Computed values

We ran DFT (PBEsol) on Hf_Sc (site 4 of 4) in InN8Sc7 in C2/m (1 in 21) and found that its calculated largest E_g near the Fermi energy is 0.308 eV and its calculated E_LUMO − E_HOMO is 0.000 eV.
When Ga7InN8 in P3m1 is calculated with DFT-LDA, the calculated largest E_g near the Fermi energy is 0.973 eV and the calculated E_LUMO − E_HOMO is 0.973 eV.
When a neutral Si-on-Ge antisite in SiGe in R-3m (52-atom cell) is calculated with HSE06 hybrid DFT (remark: doubtful: the step to a band edge, which was taken from another method's bands, may not hold here), the calculated largest E_g near the Fermi energy is 1.114 eV and the calculated E_LUMO − E_HOMO is 1.114 eV. As measured, Si0.5Ge0.5 (alloy, amorphous) has an optical gap of 1.43 eV (film, hydrogenated a-Si,Ge:H, about 50 at.% Ge, magnetron sputtered, Tauc plot).
When H4Li2Pt in I4/mmm is calculated with DFT (PBEsol), the calculated largest E_g near the Fermi energy is 1.725 eV and the calculated E_LUMO − E_HOMO is 1.725 eV.
When neutral Hg_Zn in HgMgTe3Zn in P3m1 (24-atom cell) is calculated with DFT (PBEsol), the calculated largest E_g near the Fermi energy is 0.260 eV and the calculated E_LUMO − E_HOMO is 0.260 eV.
We ran DFT (PBEsol) on AlN2Sc in P4/mmm and found that its calculated largest E_g near the Fermi energy is 0.575 eV and its calculated E_LUMO − E_HOMO is 0.575 eV.
When O substituting for N (site 1 of 2) in CaCd2C3N6 in C2/m (8.33% O) is calculated with mBJ, the calculated largest E_g near the Fermi energy is 3.751 eV and the calculated E_LUMO − E_HOMO is 0.000 eV.
When neutral Va_Te (site 1 of 4) in Cd3SeTe2 in P3m1 (36-atom cell) is calculated with HSE06@PBE, the calculated largest E_g near the Fermi energy is 1.050 eV and the calculated E_LUMO − E_HOMO is 1.050 eV.
When HfO3Sr in Imma is calculated with r2SCAN meta-GGA, the calculated largest E_g near the Fermi energy is 4.590 eV and the calculated E_LUMO − E_HOMO is 4.590 eV. In the lab, HfO3Sr (cubic perovskite, Pm-3m) shows a band gap of 6.1 eV.
When Ge3N8Si3 in P-6 is calculated with LAK, the calculated largest E_g near the Fermi energy is 3.934 eV and the calculated E_LUMO − E_HOMO is 3.934 eV.
We ran HSEsol on Ga4SeTe3 in P3m1 and found that its calculated largest E_g near the Fermi energy is 0.768 eV and its calculated E_LUMO − E_HOMO is 0.768 eV.
When As_Si (site 1 of 5) in Ge3Si5 in Pm (5% As) is calculated with DFT (PBEsol), the calculated largest E_g near the Fermi energy is 0.226 eV and the calculated E_LUMO − E_HOMO is 0.000 eV.
We ran DFT (PBE) on neutral Va_O (site 3 of 3) in BaO6SrTi2 in Imm2 (30-atom cell) (remark: doubtful: the moment doesn't fit the electron count, so bands are partly filled on this k-mesh) and found that its calculated largest E_g near the Fermi energy is 1.638 eV and its calculated E_LUMO − E_HOMO is 0.000 eV. In experiments on Ba0.5Sr0.5TiO3 (alloy, Pm-3m), the optical gap is 3.96 eV (film).
When neutral Va_Sn in GeO6SnZn2 in R3 (40-atom cell) is calculated with PBE+rVV10L, the calculated largest E_g near the Fermi energy is 1.340 eV and the calculated E_LUMO − E_HOMO is 0.000 eV.
When Sb_Pb in N4PbSi2 in I-42d (1 in 4) is calculated with HSE06+D3(BJ) (remark: doubtful: the moment doesn't fit the electron count, so bands are partly filled on this k-mesh), the calculated largest E_g near the Fermi energy is 1.056 eV, the calculated E_LUMO − E_HOMO is 0.000 eV, the net spin magnetisation per cell is 0.748 μB and the max. atomic spin moment m_s is 0.157 μB.
When neutral Va_O (site 8 of 11) in O5Ta2 in Cm (42-atom cell) is calculated with DFT-LDA (remark: doubtful), the calculated largest E_g near the Fermi energy is 1.569 eV. When undoped O5Ta2 (phase not stated) is measured, the band gap is 3.9 eV.
We ran DFT-LDA on S substituting for N in MgGeN2 in R-3m (1 in 14) and found that its calculated largest E_g near the Fermi energy is 1.581 eV and its calculated E_LUMO − E_HOMO is 0.000 eV. In the lab, MgGeN2 (Pna21) shows a band gap of 4.28 eV (film, optical transmittance).
When Hg2SeTe in P-4m2 is calculated with HSEsol, the calculated largest E_g near the Fermi energy is 0.211 eV and the calculated E_LUMO − E_HOMO is 0.211 eV.
We ran HSE06@PBE on Ta_Nb in trigonal LiNbO3 (1 in 8) and found that its calculated largest E_g near the Fermi energy is 5.498 eV and its calculated E_LUMO − E_HOMO is 5.498 eV. Experimentally, undoped LiNbO3 (R3c) has a band gap of 4.0 eV (approximate).
We ran HSE06@PBE on a neutral Sn-on-Si antisite (site 1 of 5) in SnSi5C6 in P3m1 (48-atom cell) and found that its calculated largest E_g near the Fermi energy is 1.594 eV and its calculated E_LUMO − E_HOMO is 1.594 eV.
When neutral Si_Sn (site 1 of 2) in a sheet of S8SiSn3 (24-atom cell) is calculated with rev-vdW-DF2, the calculated largest E_g near the Fermi energy is 1.235 eV and the calculated E_LUMO − E_HOMO is 1.235 eV.
We ran WC on Pb_Ag in Ag2BrCl in R-3m (1 in 14) and found that its calculated largest E_g near the Fermi energy is 0.989 eV and its calculated E_LUMO − E_HOMO is 0.000 eV.
When zinc-blende BSb is calculated with DFT (PBE), the calculated largest E_g near the Fermi energy is 0.759 eV and the calculated E_LUMO − E_HOMO is 0.759 eV.
When P_O (site 1 of 3) in O2Se in Pmc21 (1 in 16) is calculated with HSE06@PBE (remark: doubtful), the calculated largest E_g near the Fermi energy is 1.514 eV.